TiSe3 (space group P2_1/m) / r2SCAN+rVV10 / net magnetization: 0.00 μB/atom
Sr3Cu2Be2As4 (space group P-3m1) / DFT (r2SCAN) / Q_LSP (−ε′/ε″) at 633 nm: 0.00 / reflectance R at λ = 633 nm: 39 % / VLT of a 10 nm film: 34 %
Y2PtTe2 (space group R-3m) / r2SCAN+rVV10 / atomic volume: 31.0 A^3/atom
wurtzite AlN / hybrid DFT (HSE06) (remark: without LO-TO splitting) / highest Γ-point phonon frequency: 745 cm-1 [lab value: AlN (F-43m): highest zone-centre phonon 646 cm⁻¹ (film, infrared spectroscopic ellipsometry)]
CsBiO2 (space group C2/c) / r2SCAN, of the electrons alone, at long wavelengths / optical refractive index: 1.900 / birefringence: 0.286
BeZnSn2Sb4 (space group P-42m) / PET-OMAD, harmonic (on a structure that the potential relaxed and DFT didn't) / frequency of the softest zone-centre optic mode with a machine-learning interatomic potential (negative when imaginary): 44 cm-1 / ML-potential frequency of the top Gamma-point phonon excluding the LO shift: 456 cm-1 / lowest phonon frequency at cell-doubling wavevectors from a machine-learning potential (negative if imaginary): 31 cm-1 / largest imaginary phonon frequency from a machine-learning potential (given as negative, 0 if none): 0 cm-1 / MLIP maximum phonon frequency: 457 cm-1 / mean phonon frequency ⟨ω⟩ (MLIP): 158 cm-1
Cd2PCl (space group I-42d) / r2SCAN+rVV10 / atomic volume: 27.3 A^3/atom
ThBiSb (space group P4/nmm) / DFT (r2SCAN) / r2SCAN logarithmically averaged phonon energy ħω_log: 9.8 meV / r2SCAN product λ⟨ω²⟩ of EPC constant and mean square phonon frequency: 34 meV²
LiNbWO6 (space group R3) / hybrid DFT (HSE06) / calculated band gap E_g: 4.33 eV
TaO2Br (space group Cmcm) / HSE06+D3 / ΔH_f: -2.34 eV per atom
NiCuZn (space group Pmm2) / DFT (r2SCAN) / ΔH_f: -0.14 eV per atom
Ba3Sn6As4S15 (space group R3m) / r2SCAN+rVV10 / ρ: 4.29 g/cc / decomposition energy ΔE_d (compound minus competing phases): 96 meV per atom / cohesive energy: 3.87 eV per atom
Li3ClF6 (space group Cm) / HSE06, of the electrons alone, at long wavelengths / birefringence: 0.196 / optical refractive index: 1.462
CeZr2O6 (space group Pca21) / DFT (PBEsol) / atomic volume: 11.9 A^3/atom
Sc6RuTe2 (space group P-62m) / DFT (r2SCAN) / atomic volume: 22.1 A^3/atom
KCeNi2Sb2 (space group P-3m1) / DFT (PBE) / atomic volume: 25.8 A^3/atom
KTlTe2 (space group P6_3/mmc) / hybrid DFT (HSE06) / calculated direct gap E_g^dir: 1.39 eV
Mn2AlH (space group I-4m2) / DFT (r2SCAN) / ρ: 5.11 g/cc / cohesive energy: 3.25 eV per atom / density of states at the Fermi energy: 0.30 per eV per atom
Zr5Bi3P (space group P6_3/mcm) / PBEsol, Reuss's bound at 300 K / Reuss-averaged bulk modulus at 300 K (PBEsol): 101.1 GPa
Lu7Pd2Te2 (space group Imm2) / r2SCAN+rVV10 / net magnetization: 0.00 μB/atom
ScInOBr2 (space group Pmmn) / r2SCAN+rVV10 / net magnetization: 0.00 μB/atom
Lu5NiPb3 (space group P6_3/mcm) / PBEsol, quasi-harmonic to first order / average linear thermal expansion coefficient from 300 to 1000 K calculated with PBEsol: 13.4 ×10⁻⁶ K⁻¹ / average linear thermal expansion coefficient at 300 K (PBEsol): 13.3 ×10⁻⁶ K⁻¹ / average Grüneisen parameter at 300 K (PBEsol): 1.54 / thermal pressure coefficient αK_T at 300 K (PBEsol): 2.61 MPa/K
antiperovskite Sr3SbN (space group Pm-3m), element: Sr / PET-MAD, harmonic (on a structure that the potential relaxed and DFT didn't) / frequency of the softest zone-centre optic mode with a machine-learning interatomic potential (negative when imaginary): 80 cm-1 / ML-potential frequency of the top Gamma-point phonon excluding the LO shift: 252 cm-1 / lowest phonon frequency at cell-doubling wavevectors from a machine-learning potential (negative if imaginary): 25 cm-1 / largest imaginary phonon frequency from a machine-learning potential (given as negative, 0 if none): 0 cm-1 / MLIP maximum phonon frequency: 434 cm-1 / mean phonon frequency ⟨ω⟩ (MLIP): 147 cm-1
CaGaSn (space group P6_3/mmc) / DFT (r2SCAN) / flat-surface solar absorptance: 47 % / Q_LSP (−ε′/ε″) at 633 nm: 0.00 / reflectance R at λ = 633 nm: 58 % / visible light transmittance of a film 10 nm thick: 14 % / ΔR between polarizations at 633 nm: 8 points / mean interband contribution to Im ε between 800 and 2500 nm: 7.9